First-principles data

## TaW6Cu (No. 123)
DFT (PBEsol) results
formation enthalpy: 0.2 eV atom⁻¹

## Cu2In2Te3S (C2), +2.4% uniaxial strain along [001]
WC results
remark: doubtful: the gap is so narrow that the bands may be crossed or inverted
calculated band gap: 0.1 eV

## C2Cl4N3P (Cmcm)
GW (G0W0 from HSE06) results
calculated direct band gap: 6.540 eV

## Au5Cu (No. 189)
OFR2 results
formation enthalpy: 0.0 eV atom⁻¹

## SrSnSe2 (No. 8)
RPA@r2SCAN results
formation enthalpy: -1.4 eV atom⁻¹

## Ba3TaTi2O9 (No. 164)
SCAN results
mean density of states in a window of roughly ±0.4 eV centred on EF: 0.224 states/eV per atom

## LaYZn2Ga2 (No. 164)
MS1 results
mean density of states in a window of roughly ±0.2 eV centred on EF: 0.472 states/eV per atom

## K3RbCl8F4 (No. 139)
DFT (PBEsol) results
formation enthalpy: -1.4 eV atom⁻¹

## K2InH5 (No. 123)
DFT (PBEsol) results
elastic stiffness c33: 62.38 GPa
elastic stiffness c44: 9.61 GPa
Poisson's ratio νH in the Hill approximation: 0.252
polycrystalline longitudinal elastic wave velocity vl: 3.638 km s⁻¹
speed of sound (shear waves, polycrystal): 2.095 km s⁻¹
θD from elastic constants: 268.4 K

## FeV2InN (No. 123)
DFT (PBEsol) results
mean atomic volume: 12 Å³/atom

## NpRu2Ge2 (I4/mmm)
DFT (PBEsol) results
total magnetic moment per atom: 0.7 μB per atom

## CH8N4O4Te (No. 2)
rVV10 results
calculated direct band gap: 2.486 eV

## molybdenum disulfide (MoS2) (No. 187), (0001) in-plane biaxial strain of +1.5%
r2SCAN+D3(BJ) results
mean atomic volume: 19 Å³/atom
experimental value: unstrained MoS2 (R3m): volume 17.73 Å³/atom (diffraction)

## NbMo3CN3 (No. 156), (0001) in-plane biaxial strain of +0.8%
r2SCAN meta-GGA results
mean density of states in a window of roughly ±0.2 eV centred on EF: 0.326 states/eV per atom
E_strain: 2.542 meV/atom
average of the two in-plane principal stresses (tension taken as positive): 5.113 GPa

## NaEuAg2Cu2Ge4 (C222)
DFT (PBEsol) results
formation enthalpy: -0.2 eV atom⁻¹

## Li4Sr4As3P (Pm), at 3 GPa
PBEsol+D3(BJ) results
directionally averaged hole effective mass (harmonic mean): 0.305 m0